- magnesite (MgCO3) (R-3c): vdW-DF-cx single-crystal elastic constant C33 146 GPa, single-crystal elastic constant C44 55.3 GPa, single-crystal elastic constant C66 89.7 GPa [observed: C33 = 153.7 GPa (Brillouin spectroscopy), C44 = 58.4 GPa (Brillouin scattering), C66 = 93 GPa (Brillouin scattering)]
- Na3Li(SO4)2·6H2O (R3c): r2SCAN bulk elastic modulus 34 GPa